{"compound": "Ce₂Cu₂As₃O", "space_group": "P4/nmm", "method": "r²SCAN", "remark": "the magnetic order is undecided", "maximum on-site magnetic moment [μ_B]": 0.75, "volume magnetization μ0M [T]": 0.03, "unsigned degree of spin polarisation at EF [%]": 48}
{"compound": "TiIn", "space_group": "P4/mmm", "method": "r²SCAN", "maximum on-site magnetic moment [μ_B]": 1.07, "volume magnetization μ0M [T]": 0.00, "unsigned degree of spin polarisation at EF [%]": 0.00, "energy of the lowest non-ferromagnetic order relative to the ferromagnetic state [meV per magnetic atom]": -17}
{"compound": "Ag₄Cu₈PtP₃S₁₆", "space_group": "P1", "method": "r²SCAN", "remark": "the magnetic order is undecided", "maximum on-site magnetic moment [μ_B]": 0.19, "volume magnetization μ0M [T]": 0.02}
{"compound": "perovskite GdTiO₃", "method": "r²SCAN", "maximum on-site magnetic moment [μ_B]": 6.80, "volume magnetization μ0M [T]": 1.19, "energy of the lowest non-ferromagnetic order relative to the ferromagnetic state [meV per magnetic atom]": -35, "lab value": "saturation moment per atom 1.2 μB (single crystal, magnetometry)"}
{"compound": "Y₂CrSbO₇", "space_group": "Imma", "method": "HSE", "remark": "the magnetic order is undecided", "maximum on-site magnetic moment [μ_B]": 2.49, "volume magnetization μ0M [T]": 0.27, "energy of the lowest non-ferromagnetic order relative to the ferromagnetic state [meV per magnetic atom]": 0.0, "lab value": "Y2CrSbO7 (pyrochlore, Cr/Sb disordered, Fd-3m): saturation moment per atom 0.2355 μB (powder, in a saturating field, SQUID magnetometry)"}
{"compound": "Sr₈Cu₈BrF₃₁", "space_group": "Cm", "method": "r2SCAN+U", "remark": "the magnetic order is undecided", "maximum on-site magnetic moment [μ_B]": 0.81, "volume magnetization μ0M [T]": 0.00, "energy of the lowest non-ferromagnetic order relative to the ferromagnetic state [meV per magnetic atom]": -1}
{"compound": "SrMn₃Al₉", "space_group": "C2/m", "method": "r²SCAN", "maximum on-site magnetic moment [μ_B]": 2.98, "volume magnetization μ0M [T]": 0.00, "unsigned degree of spin polarisation at EF [%]": 0.00, "energy of the lowest non-ferromagnetic order relative to the ferromagnetic state [meV per magnetic atom]": -5}
{"compound": "Y₈MnSc₇O₂₄", "space_group": "P1̄", "method": "r2SCAN0", "remark": "the magnetic order is undecided", "maximum on-site magnetic moment [μ_B]": 3.36, "volume magnetization μ0M [T]": 0.10, "energy of the lowest non-ferromagnetic order relative to the ferromagnetic state [meV per magnetic atom]": 0.0}
{"compound": "Ba24Hf5RuO36", "space_group": "P-3", "method": "r²SCAN", "remark": "the magnetic order is undecided", "maximum on-site magnetic moment [μ_B]": 1.18, "volume magnetization μ0M [T]": 0.02, "energy of the lowest non-ferromagnetic order relative to the ferromagnetic state [meV per magnetic atom]": 0.0}
{"compound": "Bi₂Mn₂O₇", "space_group": "Fd3̄m", "method": "r²SCAN", "maximum on-site magnetic moment [μ_B]": 2.50, "volume magnetization μ0M [T]": 0.00, "energy of the lowest non-ferromagnetic order relative to the ferromagnetic state [meV per magnetic atom]": -25}
{"compound": "Bi₁₆Ni₇VO₄₈", "space_group": "C2/m", "method": "r2SCAN+U", "remark": "the magnetic order is undecided", "maximum on-site magnetic moment [μ_B]": 1.70, "volume magnetization μ0M [T]": 0.04, "unsigned degree of spin polarisation at EF [%]": 1, "energy of the lowest non-ferromagnetic order relative to the ferromagnetic state [meV per magnetic atom]": -13}
{"compound": "GdMo₅O₈", "space_group": "P2₁/c", "method": "r²SCAN", "remark": "the magnetic order is undecided", "maximum on-site magnetic moment [μ_B]": 6.86, "volume magnetization μ0M [T]": 0.00, "energy of the lowest non-ferromagnetic order relative to the ferromagnetic state [meV per magnetic atom]": -2}